When TiS2 (P63/mmc, #194) is calculated with r2SCAN+D3(BJ), the volume is 19.2 Å³ per atom. In experiments on TiS2 (C2/m), the volume is 39.12 Å³/atom (diffraction).
We ran DFT-PBEsol on Ca2ZrSnPN3 (Pm, #6) and found that its volume is 15.6 Å³ per atom.
When MnTaMoIr (P42/mmc, #131) is calculated with DFT-PBEsol, the volume is 14.8 Å³ per atom.
We ran MACE-MPA-0 (machine-learned potential) on BeAg2SiTe4 (I-42m, #121) and found that its volume is 28.9 Å³ per atom.
When FeS (P63/mmc, #194) is calculated with MACE-MPA-0 (machine-learned potential), the volume is 12.4 Å³ per atom. Measurements on FeS (P-62c) find a volume of 15.10 Å³/atom (diffraction).
We ran SevenNet-l3i5 (machine-learned potential) on Ti5Cu7 (P-3m1) and found that its volume is 14.0 Å³ per atom.
When CrSe (Cmcm) is calculated with PET-OMat-S (machine-learned potential), the volume is 19.6 Å³ per atom. Experimentally, CrSe (P63/mmc) has a volume of 17.69 Å³/atom (diffraction).
We ran MACE-MPA-0 (machine-learned potential) on VCoGe (Pnma) (-1.6% biaxial strain in the (001) plane) and found that its volume is 12.7 Å³ per atom.
We ran DFT-PBEsol on K2SrZn2S4 (C2/m, #12) and found that its volume is 24.8 Å³ per atom.
When Mo3Mg (Pm-3n, #223) is calculated with DFT (LDA), the volume is 15.1 Å³ per atom.
When NbIrSi (Pnma) is calculated with DFT-PBEsol, the volume is 14.6 Å³ per atom. Experimentally, it has a volume of 14.76 Å³/atom (diffraction).
When CaEu2Al6Ge6 (P-31m, #162) ((0001)-plane biaxial strain: -4.5%) is calculated with DFT-PBEsol, the volume is 20.0 Å³ per atom.